Simulation summary

Experimentally, CdTe (F-43m) has a volume of 34.01 Å³/atom (diffraction).
Task: estimate the Stillinger-Weber (force field) result for cadmium(II) telluride.
Answer: V/N 34 Å³/atom

Task: estimate the GFN1-xTB (tight binding) result for ordered Al$_{0.25}$In$_{0.25}$Ga$_{0.5}$P$_{0.75}$As$_{0.25}$ in Pm, no. 6.
Answer: V/N 23 Å³/atom

Q: What does DFT-PBE give for AlCu$_3$ in Pmmn, no. 59?
A: The V/N is 13 Å³/atom.

In experiments on MgF2 (P42/mnm), the volume is 10.73 Å³/atom (diffraction).
Q: What does revPBE give for fluorite MgF2 in Fm-3m?
A: The V/N is 11 Å³/atom.

Task: estimate the PET-OMAD-S (machine-learned potential) result for WHfN$_2$ in P-6m2, no. 187.
Answer: V/N 12 Å³/atom

Q: What does PET-OMAD-S (machine-learned potential) give for Al$_2$Sn in P6$_2$22, no. 180?
A: The V/N is 20 Å³/atom.

Task: estimate the DFT-PBEsol result for ordered Hf$_{0.25}$Zr$_{0.25}$Ti$_{0.5}$Si in Pm, no. 6.
Answer: V/N 16 Å³/atom

Q: What does LAK give for ordered SrSe$_{0.25}$S$_{0.75}$ in Pm-3m, no. 221?
A: The V/N is 29 Å³/atom.

Task: estimate the PET-OMat-S (machine-learned potential) result for PdCoSi$_2$ in P2$_1$/m, no. 11.
Answer: V/N 13 Å³/atom

Q: What does DFT-r2SCAN give for Ti$_2$GeO$_6$ in C222, no. 21?
A: The V/N is 19 Å³/atom.

In the lab, Ag (P63/mmc) shows a volume of 18.04 Å³/atom (diffraction).
Q: What does PET-MAD-S 1.6 (machine-learned potential) give for 4H hexagonal metallic silver?
A: The V/N is 17 Å³/atom.

As measured, Hf (P63/mmc) has a volume of 22.38 Å³/atom (diffraction).
Task: estimate the MACE-MPA-0 (machine-learned potential) result for α-hafnium metal.
Answer: V/N 22 Å³/atom

Q: What does MACE-MPA-0 (machine-learned potential) give for ZrTiCrN$_3$ in Imm2, no. 44?
A: The V/N is 10 Å³/atom.

As measured, TlBr (Pm-3m) has a volume of 31.52 Å³/atom (diffraction).
Task: estimate the PW91 result for rock-salt TlBr in Fm-3m.
Answer: V/N 37 Å³/atom

Q: What does DFT-PBEsol give for PbAs2O6 in P-31m?
A: The V/N is 13 Å³/atom.

Q: What does DFT-PBE give for MnKS$_2$ in C2/c, no. 15?
A: The V/N is 25 Å³/atom.

Q: What does DFT-PBE give for ordered Cs$_2$Na$_{0.5}$Li$_{0.5}$GaCl$_6$ in R3m, no. 160?
A: The V/N is 29 Å³/atom.

Task: estimate the DFT-PBEsol result for YLuScAlO6 in R3.
Answer: V/N 12 Å³/atom

Q: What does DFT-PBEsol give for Ni$_4$Mn in I4/mmm, no. 139 (remark: doubtful)?
A: The V/N is 10 Å³/atom.

Q: What does DFT-PBEsol give for iron palladium in R-3m, no. 166?
A: The V/N is 13 Å³/atom.

Task: estimate the MEAM (force field) result for CoNi2 in C2/m.
Answer: V/N 11 Å³/atom

Q: What does DFT-PBE give for Cd$_3$Mg$_3$Te$_5$Se in Cm, no. 8?
A: The V/N is 34 Å³/atom.

Q: What does DFT (LDA) give for AlGaInN$_3$ in P2$_1$, no. 4?
A: The V/N is 12 Å³/atom.

Task: estimate the DFT-PBEsol result for ordered Zn$_{0.25}$Cd$_{0.25}$Hg$_{0.5}$S in P-42m, no. 111.
Answer: V/N 24 Å³/atom

Q: What does rev-vdW-DF2 give for B$_6$N$_3$AsP$_2$ in P31m, no. 157?
A: The V/N is 9 Å³/atom.

Q: What does DFT-PBE give for NiFe$_5$ in Cmmm, no. 65?
A: The V/N is 12 Å³/atom.

Q: What does PET-OMat-S (machine-learned potential) give for Cu$_3$Co in Fm-3m, no. 225?
A: The V/N is 12 Å³/atom.

Measurements on MgS (Fm-3m) find a volume of 17.61 Å³/atom (diffraction).
Q: What does DFT-PBE give for rock-salt magnesium monosulfide?
A: The V/N is 18 Å³/atom.

As measured, Ti (P63/mmc) has a volume of 17.66 Å³/atom (diffraction).
Q: What does DFT-PBE give for alpha-titanium?
A: The V/N is 17 Å³/atom.

In the lab, SrSi (Cmcm) shows a volume of 27.64 Å³/atom (diffraction).
Task: estimate the SevenNet-0 (machine-learned potential) result for CrB-type SrSi in Cmcm.
Answer: V/N 28 Å³/atom

Task: estimate the PBE+D3(BJ) result for Ti2N2ClBr in #160.
Answer: V/N 15 Å³/atom

Q: What does r2SCAN+D3(BJ) give for PtTiSe$_2$Te$_2$ in Pm, no. 6?
A: The V/N is 24 Å³/atom.